Computed values

optB86b-vdW gives MoS5Se3W3 (P3m1) a computed min. direct gap of 1.153 eV. r²SCAN gives Hg2Mg4SSe4Te (Cm) a volume per atom of 27.7 Å^3/atom. LDA gives C3HfNbTa (Imm2) (uniaxial strain ε = -1.5% along [100]) an electronic density of states near the Fermi level (within about 0.2 eV) of 0.305 states/eV per atom. r²SCAN gives AgInS4Zn2 (I-42m) a volume per atom of 21.9 Å^3/atom. r²SCAN predicts that AlIn2Ir3 (P4/mmm) has a volume per atom of 15.7 Å^3/atom. r²SCAN predicts that Cd3In (Pm-3m) (remark: without LO-TO splitting) has an ω_max(Γ) of 117 cm⁻¹. LDA predicts that MgTe5Zn4 (I-4m2) has a reciprocal of the direction-averaged inverse hole effective mass of 0.223 m_e. MACE-MPA-0 (machine-learned potential) gives HfN4NbTi2 (P3m1) a lowest Γ-point phonon frequency excluding acoustic modes (imaginary reported as negative) of 116.5 cm⁻¹. rVV10 gives HfS6Se4Sn4 (P3m1) (+1.5% biaxial (0001) strain at constant perpendicular cell length) a computed min. direct gap of 0.521 eV. r²SCAN predicts that AlBiCaO4 (C2/m) has a crystallographic density Dx of 5.018 g/cm^3, a nearest-neighbor distance averaged over all atoms of 1.871 Å, an a-axis length of 11.38 Å, a lattice constant b of 5.680 Å, a cell angle beta (conventional cell) of 119.7 degrees and an average nearest-neighbor distance around Al (CN = 3) of 1.752 Å. PET-OMat-S (machine-learned potential) gives Cd7S4Se3 (R3m) an isotropic shear modulus μ (Hill approximation) of 16.56 GPa, an isotropic Young's modulus in the Voigt–Reuss–Hill (VRH) scheme of 44.65 GPa, an elastic stiffness constant C11 of 72.20 GPa, an elastic stiffness constant C12 of 40.81 GPa, an elastic stiffness constant C13 of 33.41 GPa and an elastic stiffness constant C33 of 82.01 GPa. LDA gives Sr2SeF2 (I4/mmm) a computed min. direct gap of 3.233 eV. HSE06 gives AsGaHRb (P3m1) a volume per atom of 23.1 Å^3/atom. r²SCAN predicts that Mg2STe (I-42d) has a ⟨ε∞⟩ of 4.512, a static refractive index n(0) averaged over directions of 2.124 and an optical birefringence (extraordinary minus ordinary) of 0.006. SOGGA11 predicts that K2O4SiSr (I-42m) (remark: doubtful: the cell is unstable against strain in DFT) has an elastic stiffness constant C11 of 51.40 GPa, an elastic stiffness constant C12 of 11.06 GPa, an elastic stiffness constant C13 of 13.12 GPa, an elastic stiffness constant C33 of 142.5 GPa and an elastic stiffness constant C44 of -4.57 GPa. LDA gives CsCu2Na4RbS4 (Cmmm) a reciprocal of the direction-averaged inverse hole effective mass of 1.527 m_e and a Γ-point frequency of the computational cell's topmost phonon branch of 448.3 cm⁻¹. r²SCAN gives Ba4Li3AgSb4 (Imm2) (remark: without LO-TO splitting) an ω_max(Γ) of 344 cm⁻¹. PET-OMat-S (machine-learned potential) gives FeNiRe (P3m1) (remark: not the ground state) a formation energy from the elements of 0.16 eV per atom. GGA-PBEsol predicts that BiLaNa2Te4 (P2/m) has a computed E_gap of 1.27 eV. LDA predicts that Sn3Te8Zr (R-3m) (remark: doubtful: it includes the strain energy of another functional's geometry) has a formation energy from the elements of -0.23 eV per atom. DD-r2SCANH gives FrLuS2 (P63/mmc) a computed min. direct gap of 4.003 eV. HSE06 gives CrIr10Ta (C2/m) a magnetic moment per atom of 0.07 μ_B/atom. WC gives BC8 Si (6 GPa) a volume per atom of 17.2 Å^3/atom. As measured, Si (Ia-3) at ambient pressure has a volume of 18.26 Å³/atom (diffraction). PET-MAD-S 1.6 (machine-learned potential) gives CaGaSc (P4/nmm) a volume per atom of 26.1 Å^3/atom.